First-principles data

With r2SCAN+U+rVV10, we obtain for TlHoCoCl6 (P312) a volume per atom of 29 Å³ per atom.

With r2SCAN+U, we obtain for MgV2O2F6 (P1) a volume per atom of 15 Å³ per atom.

With DFT (r2SCAN), we obtain for MgPd4Ag4 (I4/mmm) a volume per atom of 16 Å³ per atom.

Calculations on Na2PtO3 (Fddd) with DFT (r2SCAN) yield a volume per atom of 11 Å³ per atom. In the lab, it shows a volume of 11.17 Å³/atom (diffraction).

With r2SCAN+rVV10, we obtain for Li2PbIrBr8 (P2/m) a volume per atom of 27 Å³ per atom.

Calculations on SrCa2LaS4 (P2/m) with DFT (r2SCAN) yield a volume per atom of 25 Å³ per atom.

With DFT (r2SCAN), we obtain for ScPtAu2 (I4/mmm) a volume per atom of 17 Å³ per atom.

With r2SCAN+U, we obtain for Rb2V3F8 (C2/m) a volume per atom of 17 Å³ per atom.

Calculations on Pd3CuGa2 (Ibam) with DFT (r2SCAN) yield a volume per atom of 15 Å³ per atom.

With DFT (r2SCAN), we obtain for CaCu2Al4 (Pnma) a volume per atom of 17 Å³ per atom.

With r2SCAN+U, we obtain for Na2Mg2Fe2(SO4)3(SeO4)3 (R3) a volume per atom of 13 Å³ per atom.

With DFT (r2SCAN), we obtain for Zr2NbPt (P4/mmm) a volume per atom of 19 Å³ per atom.

Calculations on La2Cu2O5 (P4_2/m) with r2SCAN+U yield a volume per atom of 14 Å³ per atom. When La2Cu2O5 (Pbam) is measured, the volume is 12.53 Å³/atom (diffraction).

Calculations on NdCdTl (P6_3/mmc) with DFT (r2SCAN) yield a volume per atom of 27 Å³ per atom.

Calculations on SrAg2Au3 (P6/mmm) with DFT (r2SCAN) yield a volume per atom of 21 Å³ per atom.

With r2SCAN+U, we obtain for Nd2ScCrO6 (P2_1/c) a volume per atom of 12 Å³ per atom.